Computed values

formula & symmetry & system & functional & remark & result & measured \\
\hline
YCsF$_{4}$ & No. 166 & - & PET-MAD-S 1.6+D3(BJ) (machine-learned potential) & - & elastic constant C44 26.57 GPa; Poisson's ratio (Hill average) 0.307; longitudinal speed of sound in a polycrystal 4.483 km/s; transverse speed of sound in a polycrystal 2.365 km/s; elastic Debye temperature 299.4 K & - \\
Al$_{2}$InSc$_{2}$N$_{5}$ & No. 166 & - & PET-MAD-S 1.6 (machine-learned potential) & - & elastic constant C44 142.5 GPa; Poisson's ratio (Hill average) 0.221; longitudinal speed of sound in a polycrystal 8.942 km/s; transverse speed of sound in a polycrystal 5.352 km/s; elastic Debye temperature 810.0 K & - \\
La$_{2}$LiNaSe$_{4}$ & No. 123 & - & PET-OMAD-S (machine-learned potential) & - & elastic constant C44 10.85 GPa & - \\
TiSiC$_{2}$ & No. 160 & - & PET-OMAD-S (machine-learned potential) & - & elastic constant C44 35.50 GPa; Poisson's ratio (Hill average) 0.329 & - \\
SnCo$_{6}$GeC$_{2}$ & No. 123 & - & PET-OMat-S (machine-learned potential) & - & elastic constant C44 29.26 GPa & - \\
Bi2Te3 & R-3m & - & PET-OMat-S+D3(BJ) (machine-learned potential) & - & elastic constant C44 26.49 GPa; Poisson's ratio (Hill average) 0.312 & C44 27.38 GPa (single crystal, 300 K) \\
VNb$_{4}$N$_{5}$ & No. 87 & - & SevenNet-l3i5 (machine-learned potential) & - & elastic constant C44 46.48 GPa; Poisson's ratio (Hill average) 0.376; longitudinal speed of sound in a polycrystal 7.182 km/s; transverse speed of sound in a polycrystal 3.199 km/s; elastic Debye temperature 489.6 K & - \\
TaAs & No. 109 & - & PET-OMat-S (machine-learned potential) & - & elastic constant C44 98.68 GPa & - \\
MnSe2 & Fd-3m & on the lattice of MnS2 & DFT (PBE) & - & elastic constant C44 25.49 GPa; largest spin moment on one atom 2.612 μB & unstrained MnSe2 (pyrite, Pa-3): ordered moment 5 μB (for Mn) \\
Ga$_{2}$NaLi$_{2}$ & No. 139 & - & PET-OMAD-S (machine-learned potential) & - & elastic constant C44 14.06 GPa & - \\
Ag2Co7Sn3 & P3m1 & - & MACE-MPA-0 (machine-learned potential) & - & elastic constant C44 21.60 GPa & - \\
Pd & - & - & DFT (PBEsol) & - & elastic constant C44 77.78 GPa; Poisson's ratio (Hill average) 0.379; longitudinal speed of sound in a polycrystal 4.784 km/s; transverse speed of sound in a polycrystal 2.109 km/s; elastic Debye temperature 290.1 K & C44 71.73 GPa (fcc, single crystal, 300 K, adiabatic), Poisson's ratio 0.39 (polycrystal, 295 K), longitudinal speed of sound 4540 m/s (fcc, 293 K), transverse speed of sound 1900 m/s (fcc), Debye temperature 274 K (bulk value) \\
NiCuAl & P3m1 & - & EAM (force field) & doubtful: it relaxed to a cell whose proportions differ from the given one's by over 8% & elastic constant C44 20.80 GPa; Poisson's ratio (Hill average) 0.336; longitudinal speed of sound in a polycrystal 3.981 km/s; transverse speed of sound in a polycrystal 1.978 km/s; elastic Debye temperature 280.3 K & - \\
Sb2TeSe & P3m1 & - & SevenNet-0+D3(BJ) (machine-learned potential) & - & elastic constant C44 16.82 GPa & - \\
β-In$_{2}$Se$_{3}$ & - & - & PBE+D3(BJ) & - & elastic constant C44 15.44 GPa & - \\
LiNbO3-type TiMgO$_{3}$ & - & - & rigid-ion Morse (force field) & - & elastic constant C44 97.97 GPa; Poisson's ratio (Hill average) 0.274; longitudinal speed of sound in a polycrystal 9.266 km/s; transverse speed of sound in a polycrystal 5.171 km/s; elastic Debye temperature 788.1 K & TiMgO3 (R-3): Debye temperature 687 K (from elastic constants, from the density and sound velocities measured by Liebermann); TiMgO3 (ilmenite structure, R-3): longitudinal speed of sound 8.38 km/s (polycrystal), transverse speed of sound 4.49 km/s (polycrystal) \\
ordered AlAs$_{0.5}$Sb$_{0.5}$ & No. 123 & - & PET-MAD-S 1.6 (machine-learned potential) & - & elastic constant C44 23.45 GPa; Poisson's ratio (Hill average) 0.300; longitudinal speed of sound in a polycrystal 4.920 km/s; transverse speed of sound in a polycrystal 2.629 km/s; elastic Debye temperature 316.8 K & - \\
AlIn$_{5}$P$_{4}$As$_{2}$ & No. 156 & - & GFN1-xTB (tight binding) & - & elastic constant C44 16.59 GPa; Poisson's ratio (Hill average) 0.346; Vickers hardness (empirical estimate) 3.295 GPa; longitudinal speed of sound in a polycrystal 4.452 km/s; transverse speed of sound in a polycrystal 2.158 km/s; elastic Debye temperature 244.2 K & - \\
Al$_{10}$CrW & No. 149 & - & SevenNet-l3i5 (machine-learned potential) & - & elastic constant C44 40.45 GPa & - \\
SnLi$_{2}$TeO$_{6}$ & No. 146 & - & MACE-MPA-0+D3(BJ) (machine-learned potential) & - & elastic constant C44 99.47 GPa; Poisson's ratio (Hill average) 0.242; longitudinal speed of sound in a polycrystal 6.670 km/s; transverse speed of sound in a polycrystal 3.891 km/s; elastic Debye temperature 587.0 K & - \\
Sc$_{2}$YN$_{3}$ & No. 164 & - & PW91 & doubtful & elastic constant C44 133.5 GPa; Poisson's ratio (Hill average) 0.199; longitudinal speed of sound in a polycrystal 8.623 km/s; transverse speed of sound in a polycrystal 5.287 km/s; elastic Debye temperature 747.0 K & - \\
Ru2Co3Ni3 & P4mm & - & MACE-MPA-0 (machine-learned potential) & - & elastic constant C44 133.4 GPa & - \\
MoZrN$_{2}$ & No. 164 & - & MACE-MPA-0 (machine-learned potential) & - & elastic constant C44 124.0 GPa; Poisson's ratio (Hill average) 0.323; longitudinal speed of sound in a polycrystal 7.327 km/s; transverse speed of sound in a polycrystal 3.748 km/s; elastic Debye temperature 555.3 K & - \\
La2PtCdGe2 & P-6m2 & - & PET-OMAD-S (machine-learned potential) & - & elastic constant C44 36.48 GPa & - \\
MoSi2-type Al$_{2}$Fe & - & - & DFT (PBEsol) & - & elastic constant C44 172.8 GPa; Poisson's ratio (Hill average) 0.203; longitudinal speed of sound in a polycrystal 7.992 km/s; transverse speed of sound in a polycrystal 4.881 km/s; elastic Debye temperature 692.0 K & - \\
Nb$_{2}$Ta$_{2}$ZrN$_{5}$ & No. 160 & - & PET-OMat-S (machine-learned potential) & - & elastic constant C44 151.6 GPa & - \\
Al$_{4}$TeSe$_{2}$S & No. 156 & - & SevenNet-l3i5+D3(BJ) (machine-learned potential) & - & elastic constant C44 5.27 GPa; Poisson's ratio (Hill average) 0.279 & - \\
Al$_{3}$As$_{2}$Sb & No. 156 & on the lattice of Ga3As2Sb & MACE-MPA-0 (machine-learned potential) & - & elastic constant C44 25.53 GPa; Poisson's ratio (Hill average) 0.294; longitudinal speed of sound in a polycrystal 5.066 km/s; transverse speed of sound in a polycrystal 2.738 km/s; elastic Debye temperature 308.2 K & - \\
HfAg3 & Pm-3m & - & DFT-LDA & - & elastic constant C44 40.62 GPa; Poisson's ratio (Hill average) 0.423; longitudinal speed of sound in a polycrystal 3.733 km/s; transverse speed of sound in a polycrystal 1.365 km/s; elastic Debye temperature 177.9 K & - \\
W8CoCuSi2 & P422 & - & SevenNet-0 (machine-learned potential) & - & elastic constant C44 73.43 GPa & - \\
L10 AuPd & P4/mmm & - & EAM (force field) & - & elastic constant C44 56.09 GPa; Poisson's ratio (Hill average) 0.401; longitudinal speed of sound in a polycrystal 3.782 km/s; transverse speed of sound in a polycrystal 1.540 km/s; elastic Debye temperature 206.7 K & - \\
NiMnFe & No. 156 & - & PET-OMat-S (machine-learned potential) & - & elastic constant C44 94.03 GPa; Poisson's ratio (Hill average) 0.162; longitudinal speed of sound in a polycrystal 5.497 km/s; transverse speed of sound in a polycrystal 3.491 km/s; elastic Debye temperature 519.3 K & - \\